DFT results

1. potassium calcium ruthenium chloride KCaRuCl6 (P-31c, #163): r2SCAN+rVV10 shifted to the HSE06 gap ordinary refractive index at 589 nm 1.84, index of refraction for c-polarized light (589 nm) 1.81
2. C12H7CuF5N (P-1, #2): r2SCAN+rVV10 shifted to the HSE06 gap n(589 nm) at 28° from the b axis 1.57, RI at 589 nm (vibration direction 34° from a) 1.87, refractive index at 15° from [001] at a wavelength of 589 nm 1.98
3. C8H18Cl3O5Pr (P-1, #2): r2SCAN+rVV10 shifted to the HSE06 gap refractive index at 35° from [001] at a wavelength of 589 nm 1.65, RI at 589 nm (vibration direction 12° from a) 1.66, n(589 nm) at 39° from the b axis 1.68
4. PbSn(PO4)2 (P21/c): r2SCAN shifted to the HSE06 gap refractive index at 589 nm normal to the bc plane 1.79, index of refraction for c-polarized light (589 nm) 1.80, refractive index nb at 589 nm 1.81
5. Cu2ScGaO4 (P-3m1): r2SCAN shifted to the HSE06 gap ordinary refractive index at 589 nm 2.30, index of refraction for c-polarized light (589 nm) 2.08
6. CuAgBa2S2F2 (P-4m2, #115): r2SCAN shifted to the HSE06 gap ordinary refractive index at 589 nm 2.34, index of refraction for c-polarized light (589 nm) 2.22
7. strontium calcium bismuth iodide SrCaBiI (R-3m, #166): r2SCAN shifted to the HSE06 gap + spin-orbit coupling ordinary refractive index at 589 nm 3.02, index of refraction for c-polarized light (589 nm) 2.80
8. manganese tin fluoride MnSn2F11 (C2, #5): r2SCAN+U shifted to the HSE06 gap refractive index nb at 589 nm 1.54, RI at 589 nm (vibration direction 14° from a) 1.57, refractive index at 27° from [001] at a wavelength of 589 nm 1.61
9. strontium thulium bismuth oxide Sr2TmBiO6 (R-3, #148): r2SCAN shifted to the HSE06 gap ordinary refractive index at 589 nm 2.03, index of refraction for c-polarized light (589 nm) 2.01
10. NaSCN (Pnma, #62): r2SCAN shifted to the HSE06 gap RI at 589 nm (along a) 1.80, refractive index nb at 589 nm 1.56, index of refraction for c-polarized light (589 nm) 2.04
11. Sillén-type BiBaO2Br (Cmcm, #63): r2SCAN shifted to the HSE06 gap RI at 589 nm (along a) 2.08, refractive index nb at 589 nm 2.01, index of refraction for c-polarized light (589 nm) 2.13
12. Al2AgTe3Br (Cm, #8): r2SCAN+rVV10 shifted to the HSE06 gap RI at 589 nm (vibration direction 10° from a) 2.60, refractive index at 20° from [001] at a wavelength of 589 nm 2.65, refractive index nb at 589 nm 2.71
13. C10H9BrClNO2 (P21): r2SCAN+rVV10 shifted to the HSE06 gap refractive index nb at 589 nm 1.72, RI at 589 nm (vibration direction 39° from a) 1.79, refractive index at 33° from [001] at a wavelength of 589 nm 1.92
14. strontium aluminum arsenide SrAl2As2 (P2/m, #10): r2SCAN shifted to the HSE06 gap refractive index nb at 589 nm 3.57, refractive index at 27° from [001] at a wavelength of 589 nm 3.63, RI at 589 nm (vibration direction 20° from a) 3.79
15. potassium cadmium aluminum fluoride KCd2AlF8 (P2/m, #10): r2SCAN shifted to the HSE06 gap refractive index at 26° from [001] at a wavelength of 589 nm 1.46, RI at 589 nm (vibration direction 27° from a) 1.46, refractive index nb at 589 nm 1.48
16. yttrium titanium oxide Y2Ti2O7 (P2_1, #4): r2SCAN shifted to the HSE06 gap refractive index at 4° from [001] at a wavelength of 589 nm 2.16, refractive index at 589 nm nearly parallel to a* 2.19, refractive index nb at 589 nm 2.23 [observed: Y2Ti2O7 (Fd-3m): refractive index 2.34 (quoted bulk value)]